DFT results

compound, space group, system, method, remark, result, observed
MgScTi4Ni6, "I4/mmm, #139", -1.6% axial strain in the [110] direction, DFT-PBEsol, -, average volume per atom 13.7 A^3/atom, -
Tl2MnF4, "I4/mmm, #139", -, SevenNet-0 (machine-learned potential), -, average volume per atom 18.6 A^3/atom, -
B2O3-II, -, -, DFT-r2SCAN, -, average volume per atom 7.5 A^3/atom, B2O3 (P3121): volume 9.05 Å³/atom (diffraction)
UAl2, "Fd-3m, #227", "+2.4% [001] uniaxial strain, lateral dimensions fixed", WC, -, density of states within about 0.2 eV of the Fermi energy 1.780 states/eV per atom; spin polarization near the Fermi level 39.49 %; largest local magnetic moment (spin contribution) 2.018 Bohr magnetons, -
beta-AgGaO2, -, -1% biaxial strain parallel to (100), DFT-HSE06, -, calculated Eg^dir 1.915 eV; median energy of optical excitations 8.950 eV, unstrained AgGaO2 (Pna21): band gap 2.2 eV (powder)
γ-TiAl, "P4/mmm, #123", "+2.25% [110] uniaxial strain, lateral dimensions fixed", DFT (LDA), -, lowest optical phonon frequency at Γ (imaginary shown as negative) 259.0 1/cm, -
CaRhIn2, "Cmcm, #63", -, SevenNet-l3i5 (machine-learned potential), -, enthalpy of formation -0.56 eV/atom, -
TaSi5Ge6, "C222, #21", -, GFN1-xTB (tight binding), -, density of states within about 0.4 eV of the Fermi energy 0.573 states/eV per atom, -
Ba2SrY3Ag3Sn3, "Imm2, #44", -, DFT-HSE06, -, density of states within about 0.4 eV of the Fermi energy 0.454 states/eV per atom, -
Au2WS4, "I-42m, #121", -, r2SCAN+rVV10, -, conduction-band effective mass 0.46 m₀, -
Pt4Mn3Fe, "I4/mmm, #139", -, DFT-r2SCAN, not the ground state; without LO-TO splitting, highest Γ-point phonon frequency 253 1/cm, -
ZrMnGe, P-62m, spins parallel, DFT-r2SCAN, -, average volume per atom 17.1 A^3/atom, -
α-cristobalite GeO2, -, [100]–[001] shear strain: +2.4%, r2SCAN+rVV10, -, calculated Eg^dir 4.153 eV, "unstrained GeO2 (rutile, P42/mnm): band gap 4.68 eV (10 K, optical absorption)"
TiReS4, P-3m1, at 3 GPa, DFT (LDA), -, density of states within about 0.4 eV of the Fermi energy 0.647 states/eV per atom; spin polarization near the Fermi level 3.60 %; largest local magnetic moment (spin contribution) 0.191 Bohr magnetons, -
LuGeTe4, "Cmc21, #36", under 1.5 GPa pressure, r2SCAN+rVV10, -, cell length a 3.960 Å; lattice parameter b 15.82 Å; unit-cell parameter c 11.27 Å; theoretical density 7.130 g cm⁻³; average nearest-neighbor distance ⟨dNN⟩ 2.748 Å; mean distance d_avg of the 8 nearest atoms from the Lu site 3.057 Å, -
GaGeS3, "P-31m, #162", -, rev-vdW-DF2, -, directionally averaged hole effective mass (harmonic mean) 1.027 m₀; isotropic shear modulus μ (Hill approximation) 17.17 GPa; Young's modulus (Voigt–Reuss–Hill average) 44.61 GPa; elastic tensor component C11 131.0 GPa; elastic tensor component C12 43.24 GPa, -
In5GaAlN7, R3m, -1.5% uniaxial strain along [0001], DFT-HSE06, -, calculated Eg^dir 1.802 eV, -
Ca2FeN2, "C2/m, #12", -, DFT-PBEsol, not the ground state, B0 87 GPa, -
Be2Pb3S3Se2, "Imm2, #44", -, DFT-PBEsol, -, theoretical density 6.611 g cm⁻³; average nearest-neighbor distance ⟨dNN⟩ 2.523 Å; cell length a 3.688 Å; lattice parameter b 5.630 Å; unit-cell parameter c 21.62 Å; mean distance d_avg of the 6 nearest atoms from the Be site 2.701 Å, -
Ru3CoCu6Al2, Cm, +3% uniaxial strain along [010], DFT-PBEsol, -, cell length a 13.44 Å; lattice parameter b 4.086 Å; unit-cell parameter c 5.978 Å; theoretical density 8.985 g cm⁻³; average nearest-neighbor distance ⟨dNN⟩ 2.457 Å; shortest Cu nearest-neighbour distance 2.410 Å, -
Mg2GeO4, "C2/m, #12", -, DFT-r2SCAN, doubtful, directionally averaged hole effective mass (harmonic mean) 3.663 m₀, -
Zr3PtNiAgAl3, "P-6, #174", -, WC, -, density of states within about 0.2 eV of the Fermi energy 0.636 states/eV per atom, -
Au8Zn2Mg, "C2/m, #12", -, DFT-r2SCAN, -, enthalpy of formation -0.25 eV/atom, -
3R-CuGaO2, -, -, DFT-HSE06, -, calculated Eg^dir 3.793 eV, "CuGaO2 (Pna21): band gap 1.47 eV (powder, diffuse reflectance absorption edge)"